Crystal; Symmetry; System; observed; Functional; Remark; Result
LiHgP; R3m; neutral P vacancy, under +3% of biaxial strain in the (111) plane, 24-atom cell, from the pure elements; -; PBE+D3(BJ); doubtful; E_form 1.70 eV
La2CuO4; Fmmm; -; volume = 13.65 Å³/atom (diffraction); GGA-PBEsol; -; V/N 14.0 Å^3/atom
(1 0 0)-oriented theta-Al2O3 surface; -; 17.4 Å film; Al2O3 (phase not stated): mean surface energy = 0.905 J/m² (polycrystal); DFT-LDA; doubtful: it includes the strain energy of another functional's geometry; surface energy per unit area 0.98 J/m²
ordered Ga0.5Al0.5Sb0.25As0.75; #42; Si_Al, 1 in 8; -; AM05; -; "calculated maximum gap around the Fermi energy 0.678 eV; calculated energy of the lowest unoccupied state relative to the highest occupied state 0.000 eV"
(1 1 1)-oriented Mg3Sc surface; #221; 10.3 Å film; -; GGA-PBEsol; -; work function φ 3.71 eV
La4N2S3; Pnnm; (100) surface, 10.2 Å film; -; DFT-LDA; doubtful: the cells may differ in a second way, such as a distortion that only some of them made, so their differences needn't come from the stated change; calculated smallest valence-to-conduction band gap at the same k-point 1.167 eV
InSb3Te6; #8; nanosheet, 1 layer; -; PBE+D3(BJ); doubtful; ionization potential (IP) 4.88 eV
K2PdCl4; #123; Sb_Pd, 1 in 4; undoped K2PdCl4 (P4/mmm): optical gap = 1.83 eV (single crystal, 8 K, optical absorption); GGA-PBE; -; "calculated maximum gap around the Fermi energy 1.697 eV; calculated energy of the lowest unoccupied state relative to the highest occupied state 0.466 eV"
wurtzite AlP; #186; V_Al^{×}, 36-atom cell; undoped AlP (F-43m): band gap = 2.43 eV; B3LYP; -; "calculated maximum gap around the Fermi energy 1.738 eV; net spin magnetization integrated over the cell 3 μB; largest local magnetic moment (spin contribution) 0.274 μB"
MnGaAlSe4; #160; nanosheet, 1 layer; -; vdW-DF-C09; doubtful; work function φ 3.65 eV
MnFeNi; #156; -; -; GGA-PBEsol; -; ΔEf 0.01 eV atom⁻¹
(0 1 0)-oriented Ir3Rh surface; #12; 8.1 Å film; -; GGA-PBE; doubtful: it includes the strain energy of another functional's geometry; surface energy per unit area 3.19 J/m²
Rb4HCl3; P4/mmm; (110) surface, 16.1 Å film; -; HSE06@PBE; -; ionization potential (IP) 4.64 eV
1T-LiTiS2; -; Li_i^{×}, 36-atom cell; -; GGA-PBEsol; -; DOS near EF (about ±0.4 eV) 0.433 states/eV per atom
(0 0 1)-oriented Ru2Al3 surface; #139; 14.3 Å film; -; optB86b-vdW; -; work function φ 3.43 eV
Nb2Cd3Sb2P2; Cmm2; -; -; r²SCAN; -; "ρ_calc 6.085 g cm⁻³; ⟨dNN⟩ 2.545 Å; a-axis length 8.268 Å; b lattice parameter 8.968 Å; lattice constant c 6.098 Å; average distance from P to its 5 nearest neighbors 2.521 Å"
1T-TiSe2; -; nanosheet, 4 layers; -; PBE+D3(BJ); -; work function φ 5.34 eV
ZrAs2; #62; V_As^{×} (8-fold site), 24-atom cell, Zr-rich; -; PET-OMAD-S (machine-learned potential); -; E_form -0.21 eV
HfSSe; #156; Se_S^{×}, under +1.5% of biaxial strain in the (0001) plane, 27-atom cell; -; PBE+D3(BJ); -; "calculated maximum gap around the Fermi energy 0.593 eV; calculated energy of the lowest unoccupied state relative to the highest occupied state 0.593 eV"
TaP4; P4/mmm; (101) surface, 5.4 Å film; -; GGA-PBEsol; -; DOS near EF (about ±0.2 eV) 0.453 states/eV per atom
HgZn2S2Se; P3m1; -; -; MACE-MPA-0+D3(BJ) (machine-learned potential); -; "isotropic shear modulus μ (Hill approximation) 14.58 GPa; modulus of elasticity (Hill average) 40.60 GPa; elastic stiffness c11 82.77 GPa; elastic stiffness c12 48.76 GPa; elastic stiffness c13 45.64 GPa; elastic stiffness c33 125.2 GPa"
RuCu2Al6; #164; V_Ru^{×}, 36-atom cell, from the pure elements; -; WC; doubtful: it includes the strain energy of another functional's geometry; E_form 1.33 eV
NbW; P21/m; (001) surface, 21.2 Å film; -; GGA-PBE; -; work function φ 3.70 eV
(11-20)-oriented delafossite LaCuO2 surface; #166; 7.7 Å film; -; DFT-LDA; -; ionization potential (IP) 3.95 eV